Relaxed structures from a DFT study of Ni on Ga's site in Ga2O3 (R-3c)

They can include metastable forms and reference structures, such as a clean host or a free molecule. Learned potentials proposed many of the starting structures, and made any amorphous part.

A periodic cell (Ga31NiO48, charge +3, net moment 2 μB), relaxed in HSE06 with forces of up to 0.12 eV/Å left:
80
Lattice="-4.9855 -8.6352 0 -9.971 0 0 -4.9855 -2.8784 -8.9624" pbc="T T T"
Ga -14.953 -8.607 -8.671
Ga -10.046 -8.576 -8.74
Ga -7.503 -4.425 -8.731
Ga -12.495 -4.278 -8.632
O -13.93 -10.072 -7.881
O -16.717 -8.802 -7.879
O -11.732 -8.79 -7.855
O -9.238 -7.088 -7.861
O -14.191 -7.036 -7.861
O -6.491 -5.792 -7.86
O -9.205 -4.461 -7.869
O -11.494 -5.731 -7.848
O -11.711 -2.705 -7.838
O -9.225 -10.205 -7.697
O -14.215 -4.369 -7.705
O -6.569 -2.936 -7.682
Ga -9.928 -2.894 -7.054
Ga -12.449 -7.168 -7.022
Ga -7.499 -7.218 -7.042
Ni -4.973 -2.953 -6.742
Ga -17.333 -10.098 -6.411
Ga -12.48 -9.977 -6.419
Ga -14.943 -5.81 -6.442
Ga -9.965 -5.763 -6.428
O -8.243 -8.578 -5.683
O -8.349 -2.893 -5.734
O -10.711 -10.268 -5.62
O -15.635 -10.22 -5.601
O -13.227 -8.478 -5.595
O -15.941 -7.221 -5.615
O -10.939 -7.214 -5.619
O -13.213 -5.903 -5.592
O -8.219 -5.899 -5.623
O -10.711 -4.176 -5.614
O -5.667 -4.186 -5.575
O -13.481 -2.869 -5.614
Ga -9.931 -8.614 -4.782
Ga -12.442 -4.367 -4.775
Ga -7.503 -4.317 -4.783
Ga -14.945 -8.625 -4.748
Ga -12.455 -7.209 -4.185
Ga -7.449 -7.176 -4.205
Ga -9.999 -2.865 -4.175
Ga -4.976 -2.88 -4.021
O -11.471 -8.652 -3.384
O -6.494 -8.625 -3.367
O -9.18 -7.33 -3.392
O -11.71 -5.635 -3.358
O -6.707 -5.601 -3.4
O -8.989 -4.284 -3.397
O -11.736 -3.004 -3.401
O -6.734 -2.993 -3.356
O -9.205 -1.311 -3.352
O -4.209 -1.294 -3.361
O -14.196 -7.33 -3.332
O -3.993 -4.336 -3.344
Ga -9.958 -5.75 -2.589
Ga -4.998 -5.767 -2.571
Ga -2.462 -1.434 -2.56
Ga -7.481 -1.418 -2.528
Ga -9.939 -8.652 -1.957
Ga -7.492 -4.251 -1.956
Ga -14.959 -8.624 -1.927
Ga -12.486 -4.333 -1.935
O -10.653 -7.064 -1.161
O -8.481 -5.682 -1.168
O -3.278 -2.754 -1.151
O -8.203 -8.765 -1.083
O -5.786 -7.088 -1.069
O -13.471 -5.792 -1.077
O -10.75 -4.461 -1.137
O -5.76 -4.433 -1.145
O -8.261 -2.695 -1.087
O -10.954 -1.434 -1.105
O -5.986 -1.408 -1.13
O -13.255 -8.703 -1.029
Ga -12.339 -7.17 -0.404
Ga -7.567 -7.11 -0.402
Ga -10.003 -2.903 -0.332
Ga -5.026 -2.853 -0.299

A periodic cell (Ga31NiO48, charge -3, net moment 2 μB), relaxed in HSE06 with forces of up to 0.14 eV/Å left:
80
Lattice="-4.9855 -8.6352 0 -9.971 0 0 -4.9855 -2.8784 -8.9624" pbc="T T T"
Ga -14.955 -8.636 -8.669
Ga -9.961 -8.644 -8.656
Ga -12.473 -4.321 -8.656
Ga -7.474 -4.307 -8.657
O -8.942 -10.036 -7.874
O -14.185 -4.508 -7.87
O -6.781 -2.728 -7.872
O -13.994 -10.069 -7.847
O -16.675 -8.75 -7.843
O -11.697 -8.757 -7.841
O -14.196 -7.084 -7.843
O -9.208 -7.063 -7.839
O -11.484 -5.766 -7.844
O -6.506 -5.757 -7.846
O -9.217 -4.442 -7.838
O -11.705 -2.757 -7.842
Ga -12.468 -7.205 -7.016
Ga -7.466 -7.199 -7.016
Ga -9.972 -2.869 -7.016
Ni -4.986 -2.88 -7
Ga -17.481 -10.092 -6.441
Ga -12.433 -10.097 -6.441
Ga -9.968 -5.758 -6.43
Ga -14.949 -5.723 -6.44
O -15.721 -10.205 -5.606
O -10.736 -10.175 -5.571
O -13.214 -8.521 -5.606
O -8.233 -8.507 -5.603
O -15.925 -7.186 -5.601
O -10.945 -7.191 -5.595
O -13.213 -5.89 -5.603
O -8.234 -5.889 -5.601
O -10.723 -4.197 -5.601
O -5.761 -4.219 -5.568
O -13.405 -2.882 -5.561
O -8.457 -2.879 -5.598
Ga -14.954 -8.638 -4.792
Ga -9.968 -8.632 -4.773
Ga -12.456 -4.321 -4.772
Ga -7.481 -4.322 -4.772
Ga -12.465 -7.2 -4.188
Ga -7.472 -7.199 -4.188
Ga -9.97 -2.874 -4.188
Ga -4.983 -2.88 -4.242
O -11.49 -8.631 -3.352
O -6.499 -8.639 -3.368
O -14.197 -7.322 -3.363
O -9.211 -7.32 -3.364
O -11.705 -5.629 -3.364
O -8.993 -4.322 -3.368
O -4.006 -4.317 -3.363
O -6.714 -3.008 -3.359
O -9.212 -1.31 -3.363
O -4.234 -1.313 -3.36
O -6.724 -5.637 -3.346
O -11.693 -3.005 -3.345
Ga -9.969 -5.758 -2.535
Ga -4.977 -5.752 -2.536
Ga -7.475 -1.448 -2.537
Ga -2.499 -1.438 -2.538
Ga -14.954 -8.637 -1.942
Ga -9.978 -8.64 -1.947
Ga -12.459 -4.31 -1.946
Ga -7.469 -4.327 -1.946
O -13.216 -8.772 -1.126
O -8.243 -8.764 -1.139
O -10.735 -7.07 -1.125
O -5.736 -7.069 -1.125
O -8.451 -5.764 -1.119
O -13.431 -5.748 -1.134
O -10.719 -4.444 -1.123
O -5.735 -4.449 -1.118
O -8.231 -2.766 -1.139
O -3.25 -2.751 -1.117
O -10.95 -1.437 -1.121
O -5.964 -1.442 -1.113
Ga -12.472 -7.194 -0.292
Ga -7.473 -7.21 -0.292
Ga -9.96 -2.872 -0.292
Ga -4.983 -2.88 -0.297

A periodic cell (Ga31NiO48, charge +3, net moment 2 μB), relaxed in HSE06:
80
Lattice="-4.9855 -8.6352 0 -9.971 0 0 -4.9855 -2.8784 -8.9624" pbc="T T T"
Ga -14.958 -8.631 -8.663
Ga -10.061 -8.583 -8.724
Ga -7.501 -4.422 -8.725
Ga -12.381 -4.271 -8.726
O -13.952 -10.064 -7.87
O -16.715 -8.808 -7.86
O -9.24 -7.086 -7.862
O -14.219 -7.015 -7.869
O -6.467 -5.789 -7.853
O -11.49 -5.723 -7.863
O -9.208 -4.466 -7.869
O -11.752 -8.76 -7.842
O -6.7 -2.878 -7.808
O -11.699 -2.712 -7.836
O -9.218 -10.142 -7.704
O -14.146 -4.226 -7.677
Ga -7.511 -7.233 -7.042
Ga -12.469 -7.14 -7.037
Ga -9.922 -2.896 -7.041
Ni -5.006 -2.872 -6.762
Ga -17.328 -10.121 -6.363
Ga -12.496 -9.95 -6.407
Ga -15.021 -5.838 -6.401
Ga -9.962 -5.757 -6.426
O -8.259 -8.578 -5.686
O -13.251 -5.838 -5.667
O -8.353 -2.879 -5.725
O -15.621 -10.218 -5.582
O -10.748 -10.244 -5.605
O -13.247 -8.443 -5.591
O -15.967 -7.249 -5.594
O -10.961 -7.195 -5.622
O -8.213 -5.902 -5.627
O -10.693 -4.175 -5.608
O -5.686 -4.176 -5.604
O -13.39 -2.843 -5.511
Ga -9.955 -8.617 -4.794
Ga -12.434 -4.335 -4.782
Ga -7.484 -4.313 -4.792
Ga -14.949 -8.633 -4.727
Ga -12.457 -7.204 -4.187
Ga -7.461 -7.185 -4.188
Ga -9.989 -2.875 -4.167
Ga -4.951 -2.887 -4.071
O -11.478 -8.649 -3.389
O -9.193 -7.331 -3.401
O -11.716 -5.636 -3.384
O -6.706 -5.618 -3.387
O -8.978 -4.295 -3.391
O -6.718 -3.013 -3.366
O -4.224 -1.295 -3.36
O -6.492 -8.639 -3.346
O -14.194 -7.325 -3.335
O -3.992 -4.343 -3.341
O -11.695 -3.006 -3.333
O -9.199 -1.313 -3.343
Ga -9.961 -5.762 -2.59
Ga -4.993 -5.765 -2.561
Ga -7.466 -1.439 -2.573
Ga -2.486 -1.44 -2.565
Ga -9.94 -8.653 -1.973
Ga -12.496 -4.349 -1.956
Ga -7.483 -4.283 -1.963
Ga -14.951 -8.634 -1.915
O -10.663 -7.083 -1.161
O -8.478 -5.706 -1.157
O -10.764 -4.514 -1.151
O -5.967 -1.436 -1.151
O -8.21 -8.783 -1.118
O -13.474 -5.797 -1.076
O -5.753 -4.448 -1.145
O -3.254 -2.766 -1.142
O -8.253 -2.71 -1.089
O -13.236 -8.713 -1.032
O -5.783 -7.108 -1.041
O -10.894 -1.443 -1.034
Ga -12.349 -7.164 -0.374
Ga -7.568 -7.149 -0.372
Ga -10.007 -2.994 -0.395
Ga -4.993 -2.881 -0.305

A periodic cell (Ga31NiO48, charge +2, net moment 3 μB), relaxed in DD-RSH-CAM:
80
Lattice="-4.9855 -8.6352 0 -9.971 0 0 -4.9855 -2.8784 -8.9624" pbc="T T T"
Ga -12.336 -4.292 -8.756
Ga -14.98 -8.661 -8.666
Ga -7.494 -4.446 -8.737
Ga -9.996 -8.691 -8.631
O -13.933 -10.075 -7.861
O -14.218 -7.041 -7.87
O -11.471 -5.746 -7.863
O -9.192 -4.47 -7.854
O -6.618 -2.908 -7.858
O -16.709 -8.787 -7.837
O -11.745 -8.783 -7.813
O -9.231 -7.098 -7.838
O -6.458 -5.799 -7.833
O -14.079 -4.278 -7.791
O -11.668 -2.74 -7.85
O -9.039 -10.126 -7.72
Ga -7.509 -7.226 -7.006
Ga -12.469 -7.14 -7.032
Ga -9.931 -2.89 -7.028
Ni -4.938 -2.826 -6.789
Ga -17.42 -10.08 -6.407
Ga -12.49 -9.93 -6.363
Ga -15.038 -5.837 -6.391
Ga -9.958 -5.752 -6.424
O -13.261 -5.817 -5.692
O -8.373 -2.856 -5.697
O -15.679 -10.212 -5.593
O -10.749 -10.187 -5.591
O -8.231 -8.505 -5.582
O -13.262 -8.429 -5.571
O -15.96 -7.231 -5.57
O -10.973 -7.177 -5.607
O -8.215 -5.877 -5.613
O -10.702 -4.179 -5.603
O -5.694 -4.15 -5.646
O -13.403 -2.847 -5.514
Ga -9.969 -8.608 -4.779
Ga -12.445 -4.324 -4.78
Ga -7.483 -4.298 -4.79
Ga -14.978 -8.646 -4.72
Ga -12.473 -7.206 -4.174
Ga -7.481 -7.196 -4.182
Ga -9.994 -2.879 -4.19
Ga -4.955 -2.877 -4.102
O -11.484 -8.642 -3.372
O -9.213 -7.324 -3.363
O -11.729 -5.634 -3.386
O -6.712 -5.625 -3.373
O -8.988 -4.301 -3.389
O -6.715 -3.015 -3.372
O -9.211 -1.32 -3.361
O -6.491 -8.644 -3.321
O -14.209 -7.323 -3.327
O -4.009 -4.339 -3.334
O -11.701 -3.013 -3.337
O -4.227 -1.299 -3.341
Ga -9.976 -5.76 -2.564
Ga -7.478 -1.439 -2.57
Ga -2.493 -1.45 -2.564
Ga -4.998 -5.769 -2.511
Ga -9.955 -8.649 -1.953
Ga -12.5 -4.367 -1.961
Ga -7.471 -4.309 -1.972
Ga -14.955 -8.65 -1.909
O -8.487 -5.724 -1.151
O -10.764 -4.517 -1.151
O -13.211 -8.779 -1.101
O -8.211 -8.789 -1.108
O -10.712 -7.092 -1.123
O -13.467 -5.81 -1.08
O -5.753 -4.496 -1.114
O -8.236 -2.754 -1.111
O -3.247 -2.788 -1.125
O -5.939 -1.474 -1.148
O -5.782 -7.135 -1.022
O -10.888 -1.474 -1.038
Ga -7.567 -7.148 -0.362
Ga -9.974 -3.013 -0.384
Ga -12.432 -7.216 -0.297
Ga -4.983 -2.939 -0.288

A periodic cell (Ga31NiO48, charge +2, net moment 5 μB), relaxed in DD-RSH-CAM with forces of up to 0.11 eV/Å left:
80
Lattice="-4.9855 -8.6352 0 -9.971 0 0 -4.9855 -2.8784 -8.9624" pbc="T T T"
Ga -12.323 -4.288 -8.756
Ga -14.972 -8.658 -8.666
Ga -7.495 -4.452 -8.733
Ga -9.983 -8.68 -8.639
O -13.927 -10.075 -7.857
O -14.22 -7.04 -7.862
O -11.467 -5.744 -7.864
O -9.187 -4.467 -7.853
O -8.999 -10.086 -7.784
O -16.693 -8.774 -7.839
O -11.738 -8.78 -7.81
O -9.227 -7.089 -7.841
O -6.462 -5.799 -7.831
O -14.068 -4.29 -7.796
O -6.594 -2.906 -7.847
O -11.662 -2.737 -7.847
Ga -7.51 -7.226 -7.005
Ga -12.469 -7.139 -7.032
Ga -9.925 -2.89 -7.023
Ni -4.921 -2.806 -6.812
Ga -17.402 -10.069 -6.423
Ga -12.5 -9.93 -6.353
Ga -15.047 -5.839 -6.371
Ga -9.958 -5.755 -6.425
O -13.263 -5.816 -5.694
O -8.377 -2.858 -5.693
O -15.674 -10.215 -5.592
O -10.763 -10.187 -5.583
O -8.238 -8.518 -5.591
O -13.267 -8.427 -5.569
O -15.968 -7.241 -5.565
O -10.975 -7.181 -5.607
O -8.224 -5.889 -5.605
O -10.707 -4.183 -5.604
O -5.723 -4.193 -5.61
O -13.42 -2.85 -5.546
Ga -9.973 -8.611 -4.774
Ga -12.45 -4.329 -4.785
Ga -7.482 -4.309 -4.786
Ga -14.981 -8.648 -4.717
Ga -12.474 -7.21 -4.169
Ga -7.484 -7.2 -4.178
Ga -9.995 -2.884 -4.188
Ga -4.974 -2.885 -4.097
O -11.486 -8.643 -3.367
O -9.215 -7.331 -3.359
O -11.727 -5.633 -3.391
O -6.722 -5.635 -3.354
O -8.99 -4.307 -3.386
O -6.724 -3.019 -3.364
O -9.215 -1.323 -3.36
O -6.494 -8.648 -3.32
O -14.209 -7.326 -3.327
O -4.008 -4.337 -3.346
O -11.707 -3.012 -3.345
O -4.233 -1.305 -3.345
Ga -9.978 -5.763 -2.562
Ga -7.482 -1.443 -2.566
Ga -2.498 -1.449 -2.563
Ga -4.997 -5.767 -2.516
Ga -12.495 -4.36 -1.968
Ga -7.472 -4.313 -1.966
Ga -14.954 -8.648 -1.912
Ga -9.96 -8.646 -1.948
O -10.76 -4.51 -1.152
O -5.935 -1.476 -1.151
O -13.207 -8.78 -1.103
O -8.209 -8.79 -1.102
O -10.718 -7.087 -1.12
O -13.463 -5.79 -1.102
O -8.488 -5.724 -1.144
O -5.751 -4.489 -1.117
O -8.233 -2.751 -1.107
O -3.246 -2.784 -1.131
O -5.781 -7.131 -1.029
O -10.887 -1.474 -1.032
Ga -7.559 -7.146 -0.357
Ga -9.971 -3.01 -0.375
Ga -12.447 -7.2 -0.295
Ga -4.98 -2.937 -0.29

A periodic cell (Ga31NiO48, charge -1, net moment 2 μB), relaxed in DD-RSH-CAM:
80
Lattice="-4.9855 -8.6352 0 -9.971 0 0 -4.9855 -2.8784 -8.9624" pbc="T T T"
Ga -14.953 -8.636 -8.669
Ga -9.957 -8.642 -8.657
Ga -12.471 -4.326 -8.658
Ga -7.476 -4.306 -8.657
O -8.926 -10.019 -7.877
O -14.178 -4.53 -7.877
O -6.801 -2.722 -7.877
O -13.995 -10.067 -7.842
O -11.698 -8.757 -7.844
O -16.671 -8.749 -7.843
O -14.196 -7.088 -7.842
O -9.208 -7.056 -7.841
O -11.475 -5.767 -7.842
O -6.503 -5.756 -7.846
O -9.221 -4.447 -7.842
O -11.704 -2.756 -7.844
Ga -12.467 -7.205 -7.016
Ga -7.466 -7.199 -7.016
Ga -9.972 -2.872 -7.016
Ni -4.983 -2.881 -7
Ga -17.479 -10.088 -6.442
Ga -12.435 -10.097 -6.442
Ga -9.969 -5.758 -6.432
Ga -14.948 -5.725 -6.442
O -15.718 -10.209 -5.603
O -10.742 -10.176 -5.56
O -13.214 -8.516 -5.602
O -8.231 -8.501 -5.598
O -15.931 -7.189 -5.603
O -10.951 -7.192 -5.598
O -13.212 -5.896 -5.599
O -8.236 -5.893 -5.6
O -10.722 -4.193 -5.598
O -5.759 -4.223 -5.561
O -13.406 -2.88 -5.559
O -8.464 -2.882 -5.598
Ga -14.955 -8.637 -4.79
Ga -9.972 -8.633 -4.772
Ga -12.458 -4.319 -4.772
Ga -7.478 -4.323 -4.772
Ga -12.463 -7.198 -4.189
Ga -7.473 -7.198 -4.189
Ga -9.968 -2.877 -4.189
Ga -4.982 -2.88 -4.237
O -6.494 -8.637 -3.366
O -14.197 -7.326 -3.365
O -9.215 -7.321 -3.367
O -11.701 -5.624 -3.365
O -8.988 -4.324 -3.367
O -3.999 -4.317 -3.359
O -6.718 -3.011 -3.36
O -9.214 -1.307 -3.365
O -4.231 -1.307 -3.359
O -11.487 -8.627 -3.345
O -6.726 -5.636 -3.344
O -11.692 -3.006 -3.345
Ga -9.968 -5.758 -2.532
Ga -4.977 -5.754 -2.534
Ga -7.475 -1.449 -2.534
Ga -2.498 -1.438 -2.533
Ga -14.955 -8.636 -1.943
Ga -9.979 -8.638 -1.949
Ga -12.459 -4.31 -1.949
Ga -7.469 -4.326 -1.949
O -13.217 -8.775 -1.126
O -8.246 -8.768 -1.143
O -10.734 -7.067 -1.123
O -5.736 -7.066 -1.126
O -8.455 -5.766 -1.124
O -13.435 -5.746 -1.141
O -5.734 -4.452 -1.119
O -10.718 -4.447 -1.124
O -8.227 -2.765 -1.143
O -3.25 -2.749 -1.118
O -10.955 -1.438 -1.125
O -5.967 -1.443 -1.119
Ga -12.474 -7.191 -0.288
Ga -7.477 -7.211 -0.288
Ga -9.957 -2.873 -0.288
Ga -4.985 -2.88 -0.296

A periodic cell (Ga31NiO48, charge -3), relaxed in DD-RSH-CAM with forces of up to 0.14 eV/Å left:
80
Lattice="-4.9855 -8.6352 0 -9.971 0 0 -4.9855 -2.8784 -8.9624" pbc="T T T"
Ga -14.958 -8.63 -8.683
Ga -9.966 -8.64 -8.666
Ga -12.468 -4.317 -8.669
Ga -7.477 -4.309 -8.667
O -14.003 -10.064 -7.86
O -8.932 -10.023 -7.89
O -16.669 -8.742 -7.851
O -11.484 -5.765 -7.852
O -14.182 -4.514 -7.888
O -6.799 -2.724 -7.883
O -11.699 -8.752 -7.844
O -14.2 -7.085 -7.848
O -9.213 -7.058 -7.847
O -6.509 -5.756 -7.85
O -9.221 -4.442 -7.846
O -11.705 -2.754 -7.848
Ga -12.473 -7.2 -7.021
Ga -7.471 -7.201 -7.022
Ga -9.97 -2.865 -7.024
Ni -4.982 -2.889 -7.006
Ga -17.48 -10.092 -6.455
Ga -12.432 -10.095 -6.453
Ga -14.956 -5.728 -6.451
Ga -9.971 -5.757 -6.437
O -15.72 -10.206 -5.615
O -10.738 -10.177 -5.579
O -13.217 -8.52 -5.615
O -8.232 -8.509 -5.614
O -15.928 -7.19 -5.607
O -10.947 -7.192 -5.601
O -13.217 -5.893 -5.615
O -8.235 -5.891 -5.608
O -10.726 -4.196 -5.607
O -5.763 -4.226 -5.574
O -13.405 -2.884 -5.575
O -8.459 -2.875 -5.608
Ga -14.955 -8.638 -4.795
Ga -9.967 -8.635 -4.782
Ga -12.463 -4.323 -4.781
Ga -7.482 -4.319 -4.78
Ga -4.987 -2.881 -4.253
Ga -12.465 -7.201 -4.199
Ga -7.474 -7.197 -4.199
Ga -9.975 -2.876 -4.201
O -11.492 -8.633 -3.359
O -6.5 -8.636 -3.375
O -14.196 -7.322 -3.37
O -9.214 -7.319 -3.374
O -11.707 -5.625 -3.377
O -8.993 -4.322 -3.382
O -4.007 -4.313 -3.375
O -11.698 -3.001 -3.351
O -6.716 -3.008 -3.368
O -9.218 -1.31 -3.372
O -4.238 -1.312 -3.372
O -6.726 -5.636 -3.35
Ga -9.971 -5.756 -2.543
Ga -4.974 -5.751 -2.543
Ga -7.48 -1.451 -2.543
Ga -2.505 -1.432 -2.544
Ga -14.956 -8.635 -1.951
Ga -9.984 -8.637 -1.96
Ga -12.458 -4.304 -1.96
Ga -7.468 -4.329 -1.958
O -8.248 -8.766 -1.152
O -8.229 -2.765 -1.154
O -13.217 -8.771 -1.133
O -10.743 -7.067 -1.138
O -5.738 -7.066 -1.131
O -8.453 -5.765 -1.126
O -13.435 -5.741 -1.149
O -10.716 -4.438 -1.133
O -5.736 -4.449 -1.123
O -3.252 -2.749 -1.124
O -10.955 -1.434 -1.125
O -5.964 -1.44 -1.118
Ga -12.48 -7.183 -0.295
Ga -7.481 -7.216 -0.294
Ga -9.953 -2.866 -0.294
Ga -4.985 -2.878 -0.298

A periodic cell (Ga31NiO48, charge -2, net moment 1 μB), relaxed in DD-RSH-CAM:
80
Lattice="-4.9855 -8.6352 0 -9.971 0 0 -4.9855 -2.8784 -8.9624" pbc="T T T"
Ga -14.949 -8.628 -8.666
Ga -9.956 -8.617 -8.675
Ga -12.455 -4.33 -8.671
Ga -7.505 -4.333 -8.674
O -8.837 -9.909 -7.893
O -14.139 -4.613 -7.905
O -6.951 -2.739 -7.883
O -14.026 -10.051 -7.844
O -11.687 -8.766 -7.842
O -16.637 -8.723 -7.845
O -14.185 -7.109 -7.848
O -9.198 -7.047 -7.843
O -11.478 -5.782 -7.845
O -6.509 -5.752 -7.846
O -9.246 -4.447 -7.843
O -11.703 -2.763 -7.843
Ni -5.002 -2.843 -7.635
Ga -12.479 -7.216 -7.01
Ga -7.45 -7.205 -7.009
Ga -9.974 -2.856 -7.01
Ga -17.519 -10.117 -6.43
Ga -12.403 -10.124 -6.429
Ga -9.971 -5.758 -6.44
Ga -14.952 -5.66 -6.44
O -15.729 -10.204 -5.598
O -13.214 -8.524 -5.601
O -8.228 -8.496 -5.594
O -15.925 -7.179 -5.598
O -10.95 -7.186 -5.598
O -13.211 -5.895 -5.599
O -8.245 -5.892 -5.599
O -10.719 -4.199 -5.597
O -8.476 -2.883 -5.588
O -10.776 -10.124 -5.509
O -5.79 -4.284 -5.482
O -13.338 -2.872 -5.482
Ga -14.957 -8.633 -4.793
Ga -9.973 -8.625 -4.763
Ga -12.45 -4.324 -4.759
Ga -7.49 -4.33 -4.756
Ga -4.985 -2.881 -4.405
Ga -12.472 -7.196 -4.198
Ga -7.474 -7.203 -4.198
Ga -9.968 -2.869 -4.194
O -6.495 -8.635 -3.366
O -14.202 -7.323 -3.366
O -9.219 -7.31 -3.373
O -11.693 -5.63 -3.371
O -9 -4.329 -3.371
O -3.994 -4.312 -3.362
O -6.719 -3.015 -3.362
O -9.214 -1.303 -3.363
O -4.241 -1.304 -3.366
O -11.506 -8.608 -3.32
O -6.738 -5.663 -3.31
O -11.667 -3.001 -3.311
Ga -4.968 -5.741 -2.553
Ga -7.473 -1.462 -2.55
Ga -2.515 -1.432 -2.553
Ga -9.969 -5.758 -2.524
Ga -9.989 -8.647 -1.971
Ga -12.464 -4.299 -1.968
Ga -7.461 -4.328 -1.966
Ga -14.957 -8.638 -1.923
O -8.265 -8.767 -1.171
O -13.427 -5.737 -1.168
O -8.223 -2.777 -1.169
O -13.215 -8.767 -1.122
O -10.733 -7.069 -1.132
O -5.742 -7.068 -1.116
O -8.453 -5.766 -1.125
O -10.722 -4.442 -1.132
O -5.733 -4.449 -1.113
O -3.258 -2.747 -1.114
O -10.96 -1.443 -1.123
O -5.971 -1.448 -1.114
Ga -12.456 -7.167 -0.286
Ga -7.505 -7.222 -0.283
Ga -9.944 -2.888 -0.288
Ga -4.99 -2.879 -0.293

A periodic cell (Ga31NiO48, charge +3, net moment 2 μB), relaxed in DD-RSH-CAM:
80
Lattice="-4.9855 -8.6352 0 -9.971 0 0 -4.9855 -2.8784 -8.9624" pbc="T T T"
Ga -14.981 -8.628 -8.687
Ga -7.534 -4.44 -8.75
Ga -12.465 -4.309 -8.662
Ga -9.975 -8.684 -8.59
O -13.949 -10.065 -7.879
O -16.7 -8.735 -7.866
O -11.483 -5.75 -7.853
O -9.216 -4.47 -7.863
O -11.696 -2.73 -7.89
O -8.999 -10.137 -7.779
O -11.732 -8.808 -7.827
O -9.224 -7.086 -7.84
O -14.2 -7.04 -7.85
O -6.473 -5.771 -7.828
O -6.686 -2.914 -7.819
O -14.149 -4.354 -7.715
Ga -12.456 -7.172 -7.066
Ga -9.942 -2.895 -7.065
Ga -7.486 -7.173 -7.013
Ni -4.955 -2.882 -6.842
Ga -17.373 -10.006 -6.551
Ga -12.469 -9.978 -6.391
Ga -14.922 -5.764 -6.415
Ga -9.939 -5.767 -6.44
O -15.692 -10.248 -5.662
O -8.382 -2.872 -5.691
O -10.698 -10.236 -5.623
O -13.235 -8.472 -5.571
O -8.168 -8.515 -5.609
O -10.91 -7.23 -5.634
O -13.18 -5.895 -5.591
O -8.189 -5.89 -5.613
O -10.681 -4.207 -5.608
O -5.665 -4.145 -5.581
O -15.854 -7.191 -5.52
O -13.288 -2.863 -5.524
Ga -14.983 -8.736 -4.826
Ga -9.891 -8.648 -4.792
Ga -7.491 -4.313 -4.78
Ga -12.366 -4.414 -4.713
Ga -12.335 -7.212 -4.281
Ga -7.439 -7.179 -4.18
Ga -9.974 -2.893 -4.213
Ga -5.057 -2.904 -4.058
O -11.463 -8.65 -3.394
O -9.184 -7.337 -3.373
O -11.693 -5.648 -3.358
O -6.712 -5.6 -3.36
O -8.993 -4.301 -3.384
O -11.719 -3.008 -3.403
O -9.245 -1.282 -3.398
O -4.22 -1.335 -3.406
O -6.455 -8.635 -3.339
O -14.114 -7.157 -3.332
O -4.01 -4.307 -3.331
O -6.78 -2.987 -3.343
Ga -9.96 -5.766 -2.556
Ga -2.51 -1.455 -2.577
Ga -7.518 -1.384 -2.538
Ga -5.052 -5.64 -2.425
Ga -9.983 -8.636 -1.956
Ga -7.534 -4.245 -1.953
Ga -15.073 -8.705 -1.863
Ga -12.491 -4.339 -1.922
O -13.286 -8.707 -1.215
O -8.504 -5.697 -1.151
O -8.237 -8.775 -1.131
O -10.729 -7.067 -1.141
O -5.799 -7.116 -1.053
O -13.494 -5.781 -1.096
O -10.761 -4.462 -1.136
O -5.81 -4.448 -1.096
O -3.298 -2.773 -1.141
O -8.29 -2.694 -1.087
O -10.996 -1.499 -1.093
O -6.002 -1.427 -1.137
Ga -12.458 -7.217 -0.361
Ga -7.591 -7.129 -0.386
Ga -10.007 -2.935 -0.298
Ga -5.041 -2.889 -0.293

A periodic cell (Ga31NiO48, charge +3, net moment 4 μB), relaxed in DD-RSH-CAM with forces of up to 0.15 eV/Å left:
80
Lattice="-4.9855 -8.6352 0 -9.971 0 0 -4.9855 -2.8784 -8.9624" pbc="T T T"
Ga -7.533 -4.454 -8.759
Ga -14.973 -8.617 -8.681
Ga -12.461 -4.321 -8.654
Ga -9.986 -8.656 -8.611
O -13.939 -10.069 -7.877
O -16.689 -8.716 -7.865
O -9.206 -4.463 -7.863
O -11.7 -2.733 -7.882
O -8.986 -10.089 -7.823
O -11.732 -8.803 -7.817
O -14.201 -7.05 -7.831
O -9.225 -7.074 -7.845
O -11.478 -5.751 -7.846
O -6.482 -5.764 -7.812
O -6.648 -2.914 -7.816
O -14.154 -4.384 -7.748
Ga -12.46 -7.172 -7.056
Ga -9.932 -2.894 -7.053
Ga -7.494 -7.168 -7.011
Ni -4.931 -2.863 -6.939
Ga -17.345 -9.975 -6.559
Ga -12.468 -9.975 -6.367
Ga -14.933 -5.754 -6.389
Ga -9.948 -5.769 -6.437
O -15.68 -10.243 -5.661
O -13.244 -2.892 -5.69
O -8.387 -2.869 -5.684
O -10.688 -10.241 -5.62
O -13.234 -8.47 -5.553
O -8.17 -8.517 -5.613
O -10.913 -7.233 -5.628
O -13.182 -5.885 -5.587
O -8.206 -5.906 -5.605
O -10.685 -4.205 -5.604
O -5.714 -4.161 -5.557
O -15.856 -7.192 -5.5
Ga -14.983 -8.737 -4.818
Ga -9.895 -8.66 -4.792
Ga -7.502 -4.329 -4.791
Ga -12.368 -4.405 -4.699
Ga -12.332 -7.212 -4.27
Ga -7.442 -7.186 -4.171
Ga -9.971 -2.894 -4.197
Ga -5.12 -2.918 -4.06
O -4.204 -1.375 -3.458
O -11.461 -8.651 -3.377
O -9.189 -7.352 -3.361
O -11.693 -5.652 -3.351
O -8.995 -4.314 -3.386
O -4.011 -4.289 -3.368
O -11.709 -3.021 -3.387
O -9.248 -1.287 -3.388
O -6.461 -8.644 -3.339
O -14.117 -7.169 -3.31
O -6.718 -5.611 -3.337
O -6.809 -2.985 -3.327
Ga -2.517 -1.466 -2.585
Ga -9.961 -5.764 -2.547
Ga -7.525 -1.385 -2.523
Ga -5.043 -5.628 -2.444
Ga -7.537 -4.257 -1.95
Ga -15.078 -8.703 -1.867
Ga -9.994 -8.624 -1.947
Ga -12.466 -4.329 -1.921
O -13.291 -8.707 -1.207
O -3.298 -2.774 -1.15
O -8.242 -8.782 -1.135
O -10.739 -7.06 -1.132
O -13.491 -5.759 -1.124
O -8.506 -5.702 -1.146
O -10.746 -4.448 -1.12
O -5.803 -4.447 -1.097
O -8.276 -2.7 -1.085
O -10.996 -1.502 -1.087
O -5.992 -1.427 -1.137
O -5.807 -7.121 -1.043
Ga -12.477 -7.203 -0.36
Ga -7.594 -7.131 -0.382
Ga -9.986 -2.916 -0.264
Ga -5.036 -2.883 -0.29
